crystal & space group & system & theory & calculated smallest direct gap [eV] & observed \\
\hline
rhombohedral MgCd$_{2}$ZnS$_{4}$ & R3m, no. 160 & - & r²SCAN+D4 & 1.985 & - \\
AlSb & - & at p = 2 GPa & DFT-HSE06 & 2.558 & AlSb (F-43m) at ambient pressure: smallest direct gap = 2.15 eV \\
rhombohedral TiS$_{2}$ & R$\bar{3}$m, no. 166 & - & HSE06+D3(BJ) & 1.140 & - \\
tetragonal Cs$_{2}$K$_{2}$Mg$_{4}$SbAs$_{3}$ & I4mm, no. 107 & +1.5% biaxial strain parallel to (001), zero out-of-plane strain & DD-r²SCANH & 2.108 & - \\
rhombohedral ZrSi$_{2}$N$_{4}$ & R3m, no. 160 & - & AK13 & 2.735 & - \\
orthorhombic CsBi$_{2}$F$_{7}$ & Cmmm, no. 65 & at p = 5 GPa & DFT-HSE06 & 5.008 & - \\
rhombohedral ScInN$_{2}$ & R3m, no. 160 & uniaxial [0001] strain of +1.5%, laterally clamped & r²SCANh & 2.205 & - \\
4H-SnS2 & P63mc & - & HISS+SOC & 2.844 & SnS2 (P-3m1): smallest direct gap = 2.88 eV (optical measurement) \\
triclinic In$_{2}$Si$_{2}$S$_{3}$O$_{3}$ & P1, no. 1 & - & DFT-HSE06 & 2.860 & - \\
trigonal KAgZrF$_{6}$ & P312, no. 149 & at p = 10 GPa & DFT-HSE06 & 5.220 & - \\
trigonal RbAg$_{3}$Te$_{2}$ & P$\bar{3}$m1, no. 164 & +1.6% biaxial strain parallel to (0001), zero out-of-plane strain & RS-DDH & 3.264 & - \\
monoclinic Ag$_{2}$PbTiS$_{2}$Se$_{2}$ & C2, no. 5 & with the lattice vectors of Ag$_{2}$PbSnS$_{2}$Se$_{2}$ & DFT-r2SCAN & 0.687 & - \\